Computed values

We ran HSE06@PBE on SnCO4 (C2) and found that its theoretical minimum direct energy gap is 4.064 eV.
Experimentally, unstrained Sr2SnO4 (Cmce) has an optical gap of 4.6 eV (roughly, at an unstated temperature, by optical absorption). When Ruddlesden-Popper distrontium stannate (I4/mmm, tetragonal) (+1% biaxial strain in the (001) plane) is calculated with HSE06@PBE, the theoretical minimum direct energy gap is 4.753 eV.
We ran PBE0 on Mg₄GeSiO₈ (F4̄3m, cubic) and found that its theoretical minimum direct energy gap is 6.598 eV.
Measurements on MgSiN2 (Pna21) find a smallest direct gap of 6.35 eV (film, optical transmittance). When chalcopyrite magnesium silicon nitride (I4̄2d, tetragonal) (-1.2% biaxial strain in the (001) plane) is calculated with DFT (LDA), the theoretical minimum direct energy gap is 3.632 eV.
We ran HSE06@PBE on a 2D slab of InSbSeTe₂ (remark: doubtful: the step to a band edge, which was taken from another method's bands, may not hold here) and found that its theoretical minimum direct energy gap is 0.458 eV.
When LaLuAl₂O₆ (I4̄2m, tetragonal) is calculated with r2SCAN+rVV10, the theoretical minimum direct energy gap is 4.331 eV.
We ran DFT-HSE06 on HfGe3O8 (Immm) (on the lattice of TiGe3O8) and found that its theoretical minimum direct energy gap is 3.675 eV.
When Ba3B2As4 (P212121) (at 2 GPa) is calculated with DFT-PBEsol, the theoretical minimum direct energy gap is 1.232 eV.
We ran DFT-HSE06 on a sheet of Zr2TiS3Se3 and found that its theoretical minimum direct energy gap is 1.532 eV.
When Cd₄HgZnS₆ (Cm, monoclinic) (at 2 GPa) is calculated with DFT (LDA), the theoretical minimum direct energy gap is 0.617 eV.
Experiment gives BN (hexagonal (layered), P63/mmc) a smallest direct gap of 6.42 eV (film, 300 K, photocurrent excitation spectroscopy). When BN (boron nitride) (P6̄m2, hexagonal) (+3% biaxial strain in the (0001) plane) is calculated with GW (G₀W₀@LDA), the theoretical minimum direct energy gap is 5.588 eV.
When SrAl₂HfO₆ (R32, rhombohedral) is calculated with HSE06@PBE, the theoretical minimum direct energy gap is 5.629 eV.
When LuOI (lutetium oxide iodide) (P4/nmm, tetragonal) is calculated with DFT (LDA), the theoretical minimum direct energy gap is 3.248 eV.
We ran mBJ on NiCO3 (R-3c) (-0.5% biaxial strain in the (0001) plane) and found that its theoretical minimum direct energy gap is 5.272 eV.
When ZrRuN₂ (R3̄m, rhombohedral) (+2% biaxial strain in the (0001) plane) is calculated with HSE06@PBE, the theoretical minimum direct energy gap is 1.948 eV.
As measured, Y2O3 (Ia-3) has a band gap of 5.8 eV. When A-type yttrium sesquioxide is calculated with PBE0@PBE, the theoretical minimum direct energy gap is 6.916 eV.
We ran PBE+D3(BJ) on Rb₂FBr (P4/mbm, tetragonal) (at 4 GPa) and found that its theoretical minimum direct energy gap is 4.449 eV.
In experiments on GeO2 (P42/mnm), the band gap is 4.68 eV (rutile). We ran DFT (LDA) on rutile germanium(IV) oxide (P4₂/mnm, tetragonal) and found that its theoretical minimum direct energy gap is 1.261 eV.
In the lab, unstrained K2PdCl4 (P4/mmm) shows an optical gap of 1.83 eV (single crystal, 8 K, optical absorption). When K₂PdCl₄ (potassium chloropalladite) (P4/mmm, tetragonal) (+2.4% biaxial strain in the (100) plane) is calculated with DFT-HSE06, the theoretical minimum direct energy gap is 2.903 eV.
When In2O3 (Ia-3) is measured, the band gap is 2.7 eV. When In₂O₃ (diindium trioxide) (C2/m, monoclinic) is calculated with HSE06@PBE, the theoretical minimum direct energy gap is 2.219 eV.
When AlLaO3 (R-3c) is measured, the band gap is 5.6 eV (single crystal, optical measurement). We ran GW (G₀W₀@PBE) on cubic AlLaO₃ (Pm3̄m, cubic) and found that its theoretical minimum direct energy gap is 4.955 eV.
When cubic caesium lead fluoride (-1% biaxial strain in the (001) plane) is calculated with DFT-PBE, the theoretical minimum direct energy gap is 2.759 eV.
In the lab, MgGeN2 (Pna21) shows a band gap of 4.28 eV (film, optical transmittance). We ran PBEsol0 on MgGeN₂ (magnesium germanium nitride) (R3m, rhombohedral) and found that its theoretical minimum direct energy gap is 1.908 eV.
In experiments on InN (P63mc), the band gap is 0.7 eV (approximate). When wurtzite indium mononitride (P6₃mc, hexagonal) is calculated with B3PW91, the theoretical minimum direct energy gap is 0.961 eV.
We ran HSE06@PBE on SnSi₄C₅ (P3m1, trigonal) (at 1.5 GPa) and found that its theoretical minimum direct energy gap is 3.209 eV.
We ran DFT-r2SCAN on CsTlCl₃ (cesium thallium trichloride) (Fm3̄m, cubic) (-3% biaxial strain in the (001) plane, other dimensions held) and found that its theoretical minimum direct energy gap is 1.530 eV.
When WTiSeTe₃ (P3m1, trigonal) (at 3 GPa) is calculated with DFT-HSE06 (remark: doubtful: the gap is so narrow that the bands may be crossed or inverted), the theoretical minimum direct energy gap is 0.791 eV.
When KCu₃O₂ (R3̄m, rhombohedral) (on the lattice of AgCu3O2) is calculated with PBE+D3(BJ), the theoretical minimum direct energy gap is 2.153 eV.
When AlInGa₄P₄As₂ (Cm, monoclinic) (+1% biaxial strain in the (100) plane) is calculated with DFT-HSE06, the theoretical minimum direct energy gap is 1.972 eV.
In the lab, LuPO4 (I41/amd) at ambient pressure shows an optical gap of 8.6 eV (host exciton creation energy). We ran PBE0@PBE on zircon-type lutetium(III) phosphate (I4₁/amd, tetragonal) (at 10 GPa) and found that its theoretical minimum direct energy gap is 9.263 eV.
We ran GW (G₀W₀@PBE) on Li2ZrN2 (P-3m1) (+3% uniaxial strain along [11-20], other dimensions held) and found that its theoretical minimum direct energy gap is 3.348 eV.
As measured, TiZrO4 (alloy, Pbcn) has a band gap of 3.65 eV (diffuse reflectance at room temperature). When TiZrO₄ (Cmmm, orthorhombic) is calculated with DFT-r2SCAN, the theoretical minimum direct energy gap is 2.662 eV.